GGA-PBEsol run on rock-salt HgS finished: volume = 20 Å³ per atom; vs observed: HgS (F-43m): volume 25.05 Å³/atom (diffraction)
r²SCAN run on PtPdSi2 (platinum palladium silicide) [Pmc21] finished: volume = 15 Å³ per atom